[r²SCAN] monoclinic K2SnBr6, Se atom occupying a Br lattice site (SeBr) (site 3 of 3), 8.33% Se (remark: doubtful: the cells may differ in a second way, such as a distortion that only some of them made, so their differences needn't come from the stated change): calculated widest DOS gap near the Fermi level EF = 2.378 eV, calculated HOMO-LUMO gap = 0.840 eV
[rVV10] NbWSe4 (P-6m2), Sb atom occupying a Nb lattice site (SbNb), 1 in 4: ΔE_sub = 3.73 eV
[r2SCAN+D3(BJ)] HfZrGe2O8 (Pm) (remark: doubtful): conduction-band effective mass = 1.16 m_0
[r²SCAN] CsKNa2Se2 (P-4m2): D_calc = 2.868 g/cm³, ⟨dNN⟩ = 3.253 Å, average bond length from K to its 4 closest atoms = 3.189 Å, average bond length from Cs to its 4 closest atoms = 3.380 Å
[PBE] rock salt SnTe (Fm-3m), (001) surface plane, 9.4 Å film: calculated Eg = 0.22 eV [observed: bulk SnTe (Fm-3m): band gap = 0.18 eV]
[PBE0@PBE] anatase-type ZrO2 (I4_1/amd): calculated widest DOS gap near the Fermi level EF = 6.619 eV, calculated HOMO-LUMO gap = 6.619 eV [observed: ZrO2 (phase not stated): band gap = 5.8 eV (gate oxide)]
[rev-vdW-DF2] CdI2-type PtO2, two-dimensional structure, 2 layers: calculated Eg = 1.45 eV [observed: PtO2 (P-3m1): band gap = 1.3 eV (film, optical)]
[LDA] Ba2Ag2CS (P-6m2): N(E) within ~0.2 eV of EF = 0.121 states/eV per atom
[r²SCAN] TiPdSi2 (Pmc2_1), (010) surface plane, 4.8 Å film: electron affinity = 4.48 eV
[HSE06@PBE] Li3PS2Se2 (P-42_1m): calculated direct gap Eg,dir = 3.150 eV
[PBE] D023 HfAl3 (I4/mmm), (100) surface plane, 8.0 Å film: ⟨dNN⟩ = 2.833 Å, extent of the slab's atomic coordinates along the surface normal = 6.261 Å, minimum nearest-neighbour distance = 2.797 Å
[MACE-MPA-0 (machine-learned potential)] FeCoPt (Imm2): lowest zone-center optical phonon frequency (negative if imaginary) = 129.6 cm-1
[PBE+D3(BJ)] NbSnSe2S2 (P2/m): N(E) within ~0.4 eV of EF = 0.393 states/eV per atom, energy relative to the composition-weighted average of NbSnS4 and NbSnSe4 in their P2/m forms = -1.582 meV per atom
[LDA] fluorite-type CoSi2 (Fm-3m), (111) surface, 12.4 Å film: WF = 5.19 eV [observed: CoSi2 (Fm-3m): work function = 4.55 eV (polycrystal)]
[AM05] Si3C (R-3m), S atom occupying a C lattice site (SC), 1 in 8: N(E) within ~0.4 eV of EF = 0.122 states/eV per atom
[B3LYP] SnGe2Si3N8 (Pm): calculated widest DOS gap near the Fermi level EF = 4.287 eV, calculated HOMO-LUMO gap = 4.287 eV
[EAM (force field)] L10 AuCu (P4/mmm), (110) surface, 6.0 Å film: surface energy = 1.41 J/m2
[PBE] LiAlC2O6 (R-3), N atom occupying an O lattice site (NO), 1 in 24: total magnetic moment per cell = 1 μB, maximum local spin moment = 0.898 μB
[SevenNet-0 (machine-learned potential)] Y2AlGaO6 (R-3): heat of formation = -3.00 eV per atom
[PBEsol] Cs2SnI6 (Fm-3m), (111) surface, 6.7 Å film: IP = 5.70 eV [observed: Cs2SnI6 (Fm-3m): ionisation energy = 5.92 eV (approximate value, X-ray photoelectron spectroscopy)]
[PBE] Sr2MgB2O6 (C2/m), (100) surface plane, 4.0 Å film: ⟨dNN⟩ = 1.660 Å, extent of the slab's atomic coordinates along the surface normal = 3.844 Å, minimum nearest-neighbour distance = 1.372 Å
[PBEsol] NiSi (Pmmn), (001) surface plane, 4.7 Å film: surface energy = 1.94 J/m2
[HSE06@PBE] β-Si3N4 (P6_3/m), (0001) surface plane, 7.3 Å film: IP = 6.68 eV
[MACE-MPA-0 (machine-learned potential)] SrMgO2 (Pnma): atomic volume = 14.3 Å3/atom